According to r²SCAN, BaMnN3 (Cmcm) has an average volume per atom of 14.6 Å3/atom.

According to r²SCAN+D3(BJ), HfS<sub>2</sub>Se<sub>2</sub>Ti (#10) has an average volume per atom of 22.1 Å3/atom.

At the MACE-MPA-0 (machine-learned potential) level, InO<sub>4</sub>V (#63) shows an average volume per atom of 14.4 Å3/atom. Experiment gives it a volume of 13.53 Å³/atom (diffraction).

According to vdW-DF3-opt2, B<sub>2</sub>BaNa<sub>2</sub>O<sub>6</sub>Sr (#8) has an average volume per atom of 12.8 Å3/atom.

At the r²SCAN level, Co<sub>12</sub>CuPd<sub>3</sub> (#187) shows an average volume per atom of 11.7 Å3/atom.

At the GGA-PBEsol level, BeGeSb<sub>2</sub> (#122) shows an average volume per atom of 24.9 Å3/atom.

According to GGA-PBEsol, CHf<sub>2</sub>N<sub>2</sub>Nb<sub>2</sub> (#44) has an average volume per atom of 12.6 Å3/atom.

At the MACE-MPA-0 (machine-learned potential) level, AlAu<sub>3</sub>CuGa<sub>3</sub>Zr<sub>4</sub> (#160) shows an average volume per atom of 20.3 Å3/atom.